Simulation summary

At the DFT-r2SCAN level, Ba3CrO5 (P4/mmm) shows a shear modulus μ of 51 GPa and an elastic modulus (E) of 131 GPa.

According to DFT-r2SCAN, Sm6Ge2RuS14 (P3) has a shear modulus μ of 27 GPa and an elastic modulus (E) of 70 GPa.

At the r2SCAN+rVV10 level, K2Sc9Te12 (P-31m) shows a shear modulus μ of 22 GPa and an elastic modulus (E) of 55 GPa.

At the DFT-r2SCAN level, orthorhombic MgSiN2 (Pna21) shows a shear modulus μ of 114 GPa and an elastic modulus (E) of 284 GPa. Measurements on it find a shear modulus of 113 GPa (powder) and a Young's modulus of 281 GPa (powder).

At the DFT-r2SCAN level, Hf32O15N32 (P1) shows a shear modulus μ of 106 GPa and an elastic modulus (E) of 276 GPa.

At the DFT-r2SCAN level, Ni7Si (Fm-3m) shows a shear modulus μ of 104 GPa and an elastic modulus (E) of 271 GPa.

At the DFT-r2SCAN level, Pd7AgO12 (P2/m) shows a shear modulus μ of 52 GPa and an elastic modulus (E) of 144 GPa.

According to DFT-r2SCAN, SrRb3IO6 (R3) has a shear modulus μ of 23 GPa and an elastic modulus (E) of 60 GPa.